r2SCAN+D3(BJ) run on TaTiS2Te2 (P-6m2) finished: formation enthalpy = -0.9 eV per atom
PBE+rVV10L run on rutile VO2 (P42/mnm) finished: average DOS within approximately ±0.2 eV of the Fermi level = 0.489 states/eV per atom, electron spin polarization in an energy window around EF = 90.63 %, max. atomic spin moment ms = 1.032 Bohr magnetons
PET-MAD-S 1.6 (machine-learned potential) run on LuH3O3 (P63), +3% biaxial strain in the (11-20) plane finished: mean atomic volume = 8 Å3/atom
GGA-PBEsol run on Au2In (I4/mmm) finished: C33 = 236.9 GPa, C44 = 22.23 GPa, Poisson's ratio νH in the Hill approximation = 0.422, longitudinal sound velocity vl (polycrystalline) = 3.049 km/s, transverse elastic wave velocity in the polycrystal = 1.123 km/s, ΘD (elastic) = 142.9 K
r2SCAN meta-GGA run on Sr2Fe2O5 (P4/mmm), spin-polarized, FM finished: calculated band gap = 0.0 eV [experimental value: Sr2Fe2O5 (Ima2): band gap = 2.0 eV (film, optical transmission edge)]
PET-OMat-S (machine-learned potential) run on Mo3CrN4 (P2/m) finished: mean atomic volume = 10 Å3/atom
r2SCAN meta-GGA run on BeHg3Zn2Se6 (Cm), using the BeHg3Zn2S6 cell parameters (remark: doubtful: a control may not isolate what it is meant to, or may not be quite as described) finished: hole eff. mass (directional harmonic avg.) = 0.235 m₀
GGA-PBE run on MgCuZn4O6 (P3m1), (0001) plane strained biaxially by +1.5% finished: unit-cell edge length a = 3.328 Å, unit-cell edge length c = 15.56 Å, volumetric mass density = 4.954 g cm⁻³, ⟨dNN⟩ = 2.002 Å, shortest O nearest-neighbour distance = 1.990 Å, longest O bond length in the first coordination shell = 2.048 Å
MS2 run on TaWSe3Te (P3m1) finished: calculated band gap = 0.0 eV
HSE06 hybrid DFT run on spinel CoCr2O4 (Fd-3m) finished: max. atomic spin moment ms = 2.463 Bohr magnetons
GGA-PBE run on Ca2ZrSnO6 (I4/m) finished: conduction-band effective mass = 0.54 m₀
WC run on WMn (Cmmm) finished: magnetic moment per atom = 0.7 μ_B/atom